Simulation summary

[DFT-r2SCAN] KLi₆Ni₂N₃ (space group P-3m1): formation energy from the elements = -0.33 eV atom⁻¹
[DFT-r2SCAN] La₂VAl₃ (space group R-3m): net spin moment = 0.00 Bohr magnetons per atom
[DFT-r2SCAN] L12 VCo₃: largest atomic magnetic moment = 1.13 μ_B, net magnetization = 0.50 T, abs(P(EF)) = 93 %
[r²SCAN+rVV10] Cu2HfRuS5 (space group I-4): atomic volume = 17.7 Å3/atom
[DFT-r2SCAN] KCaLaGd₂Y₂O₅Cl₆ (space group Cm): formation energy from the elements = -3.07 eV atom⁻¹
[r²SCAN+U] ZnNiZrO₅ (space group P-1): computed lowest direct bandgap = 1.31 eV
[DFT-r2SCAN] LuCr₂Zn₄ (3 0 1) (space group I4/mmm): electron work function = 4.06 eV
[DFT-r2SCAN] PdRuMoO₆ (space group P1): formation energy from the elements = -1.39 eV atom⁻¹
[DFT-HSE06] Ba₂ReO₄ (space group I4/mmm): atomic volume = 15.5 Å3/atom
[r²SCAN+rVV10] ZnFeAl₂Te₆ (space group P1): crystallographic density Dx = 5.49 g/cm^3, signed distance to the hull of all other phases (positive above) = 57 meV per atom, cohesive energy per atom = 3.27 eV atom⁻¹, density of states at the Fermi level = 0.03 per eV per atom
[r²SCAN+rVV10] MgTeO₃ (space group Cmc2₁): net spin moment = 0.00 Bohr magnetons per atom
[DFT-r2SCAN] Co8Ni5 (space group R-3m): formation energy from the elements = 0.03 eV atom⁻¹
[r²SCAN+rVV10] Bi₂MnHfS₆ (space group C2/m): largest atomic magnetic moment = 4.33 μ_B, net magnetization = 0.00 T, magnetic energy difference ΔE = E_other − EFM (lowest-energy other order) = -12 meV per magnetic atom
[r²SCAN+rVV10] BaHg₃Sc₂Os₂O₁₂ (space group Pn-3): net magnetization μ₀M with unconstrained spin directions = 0.00 T, ΔE = E(FM) − E(lowest order, noncollinear included) = 129 meV per magnetic atom
[DFT-r2SCAN] GdAl₂₂O₃₄ (space group P-1): formation energy from the elements = -3.25 eV atom⁻¹
[r²SCAN+rVV10] Al(H₂PO₄)₃ (space group R3c): atomic volume = 10.9 Å3/atom; vs observed: Al(H2PO4)3 (P2/c): volume = 10.31 Å³/atom (296 K, diffraction)